Computed values

When NaAlTe2 (I4/mcm) (-0.5% biaxial strain in the (001) plane) is calculated with GGA-PBE, the volume is 30.0 Å³ per atom.
When orthorhombic CuBiSCl2 (Cmcm, no. 63) is calculated with DFT-LDA, the volume is 20.4 Å³ per atom. As measured, it has a volume of 21.81 Å³/atom (diffraction).
We ran vdW-DF on ferroelectric LiNbO3 (R3c, no. 161) and found that its volume is 11.3 Å³ per atom. When it is measured, the volume is 10.61 Å³/atom (293 K, diffraction).
When trigonal ordered Sn0.75Si0.75Ge0.5C (P3m1, no. 156) is calculated with DFT-LDA, the volume is 16.0 Å³ per atom.
We ran GGA-PBEsol on orthorhombic Mn3Fe2Ni (Pmm2, no. 25) (remark: doubtful) and found that its volume is 10.4 Å³ per atom.
When tetragonal ordered ZnS0.5Se0.5 (P-4m2, no. 115) is calculated with PBEsol+D3(BJ), the volume is 20.7 Å³ per atom.
When LaCu2Sn2 (P4/nmm) (+3% uniaxial strain along [001]) is calculated with PET-MAD-S 1.6 (machine-learned potential), the volume is 21.5 Å³ per atom. Experiment gives unstrained LaCu2Sn2 (P4/nmm) a volume of 20.94 Å³/atom (diffraction).
When rhombohedral InAlNSb (R3m, no. 160) (ε_biax = +1% in the (0001) plane) is calculated with MACE-MPA-0 (machine-learned potential), the volume is 22.3 Å³ per atom.
We ran rev-vdW-DF2 on SnZn4SeTe4 (R3m) and found that its volume is 24.2 Å³ per atom.
When Cu3Au-type TaIr3 is calculated with DFT-LDA, the volume is 14.3 Å³ per atom. When it is measured, the volume is 14.70 Å³/atom (diffraction).
When orthorhombic Pb2AsI (Amm2, no. 38) (P = 1 GPa) is calculated with DFT-LDA, the volume is 29.6 Å³ per atom.
When rhombohedral ordered Ca3P0.5As1.5 (R-3m, no. 166) is calculated with PET-MAD-S 1.6 (machine-learned potential), the volume is 31.8 Å³ per atom.
We ran GGA-PBE on monoclinic AgCuMn2As2 (Pm, no. 6) (-1.5% axial strain in the [100] direction) and found that its volume is 16.0 Å³ per atom.
When trigonal PtCuAl (P3m1, no. 156) is calculated with EAM (force field) (remark: doubtful: it relaxed to a cell whose proportions differ from the given one's by over 8%), the volume is 14.0 Å³ per atom.
We ran MACE-MPA-0 (machine-learned potential) on tetragonal TiTaNbIr9 (P4mm, no. 99) and found that its volume is 15.0 Å³ per atom.
When Sr2ZrHfO6 (I4/m) (-1.5% biaxial strain in the (110) plane) is calculated with PET-OMat-S (machine-learned potential), the volume is 13.7 Å³ per atom.